compound	symmetry	system	experiment	method	remark	result
orthorhombic N4 Nb1 Ti2 Zr1	Pmm2, orthorhombic	-	-	SevenNet-l3i5 (machine-learned potential)	without LO-TO splitting	highest phonon wavenumber at q = 0 (without LO–TO splitting) 706 1/cm
rhombohedral iron carbodiimide (FeCN2)	R-3m, rhombohedral	in the unit cell of MnCN2	-	DFT-r2SCAN	doubtful: the run may have ended in a false, metastable or unconverged electronic or spin state	density of states N(E) averaged over approximately EF ± 0.4 eV 0.503 states/eV per atom; highest Gamma-point phonon wavenumber of the calculated cell 1995 1/cm
tetragonal Cd2 Mg1 S2 Se1	I-4m2, tetragonal	-	-	DFT-r2SCAN	-	average volume per atom 25.5 Å³/atom
NaBaSb	F-43m	-	-	PET-OMat-S (machine-learned potential)	-	average volume per atom 41.9 Å³/atom
rhombohedral Al4 Ge2 La1 Ni1	R-3m, rhombohedral	+2% equibiaxial strain in (0001)	-	DFT-r2SCAN	-	average volume per atom 20.1 Å³/atom
tetragonal Ni1 Pt2 W1	I4/mmm, tetragonal	-	-	SOGGA11	-	density of states N(E) averaged over approximately EF ± 0.2 eV 0.683 states/eV per atom; average vF 3.452 10⁵ m/s; intraband plasma frequency ωp (isotropic average) 4.122 eV; in-plane Drude plasma frequency 4.511 eV; free-carrier plasma energy in the c direction 3.208 eV; orientation-averaged ρλ product 11.85 10⁻¹⁶ Ω m²
Au3NbSe4	P-43m	-	-	DFT-r2SCAN	-	hole effective mass (harmonic mean over directions) 0.431 m0
monoclinic Ag1 Cu5 O2	Cm, monoclinic	-	-	MACE-MPA-0 (machine-learned potential)	-	Debye temperature ΘD from the average sound velocity 240.8 K
tetragonal B2 Bi5 Ga3	I-4m2, tetragonal	-	-	DFT-PBEsol	without LO-TO splitting	highest phonon wavenumber at q = 0 (without LO–TO splitting) 457 1/cm
rhombohedral F2 Hf1 Te1	R3m, rhombohedral	-	-	PBEsol+D3(BJ)+SOC	without LO-TO splitting	highest phonon wavenumber at q = 0 (without LO–TO splitting) 507 1/cm
cubic Ba1 Cr1 O6 Sr1 Ta1	F-43m, cubic	pressurized to 6 GPa	-	mBJ	not the ground state	maximum site-projected spin moment 2.692 μ_B
tetragonal Li2 Na1 Rb1 S2	P4mm, tetragonal	-	-	AM05	-	calculated smallest direct gap 2.481 eV
ceria (CeO2)	Fm-3m	-4.5% biaxial strain in the (110) plane	unstrained CeO2 (Fm-3m): static permittivity = 26 (bulk)	DFT-PBEsol	-	static relative permittivity 24.5
cubic Ga1 Ge1 Ir1	F-43m, cubic	-	-	SevenNet-l3i5 (machine-learned potential)	-	bulk modulus B 145 GPa
orthorhombic Ge2 Pd1 Pt1	Pmn2_1, orthorhombic	-	-	HSE12s	-	calculated VBM–CBM gap 0.00 eV
tetragonal C2 Cr1 Mo1 V1 W1	P4mm, tetragonal	-	-	PBEsol+DMFT	-	largest screened d-shell local moment in the paramagnetic phase 0.116 μ_B; highest instantaneous on-site magnetic moment of the d electrons 1.902 μ_B; quasiparticle mass enhancement 1/Z 1.153
tetragonal Ag1 Ti2	I4/mmm, tetragonal	-	-	vdW-DF-cx	-	average volume per atom 16.7 Å³/atom
tetragonal Ag1 Hf1 Ta1	P4/nmm, tetragonal	-	-	MACE-MPA-0 (machine-learned potential)	-	bulk modulus B 124 GPa
cubic Hf2 Mn1 Pd1	Fm-3m, cubic	-	-	DFT-r2SCAN	without LO-TO splitting	highest phonon wavenumber at q = 0 (without LO–TO splitting) 185 1/cm
rhombohedral Bi1 Cd2 In1 O6	R3, rhombohedral	-	-	MACE-MPA-0 (machine-learned potential)	-	bulk modulus B 130 GPa
c-indium oxide	-	+3% equibiaxial strain in (111)	unstrained In2O3 (Ia-3): volume = 12.94 Å³/atom (diffraction)	PET-MAD-S 1.6+D3(BJ) (machine-learned potential)	-	average volume per atom 13.4 Å³/atom
PdAu2Zn2	R-3m	at 4.5 GPa	-	DFT-r2SCAN	-	frequency of the lowest Γ-point optical mode (negative values denote imaginary frequencies) 98.87 1/cm
tetragonal O1 Sb2 Sr4	I4mm, tetragonal	uniaxial [001] strain of -2%	-	DFT-PBEsol	-	frequency of the lowest Γ-point optical mode (negative values denote imaginary frequencies) 44.06 1/cm
orthorhombic Si3 Sn1	Pmn2_1, orthorhombic	-	-	PET-OMAD-S (machine-learned potential)	-	mean phonon thermal conductivity κph at a temperature of 300 K 26.44 W/m-K; direction-averaged lattice contribution to the thermal conductivity at 300 K with every element isotopically pure 28.54 W/m-K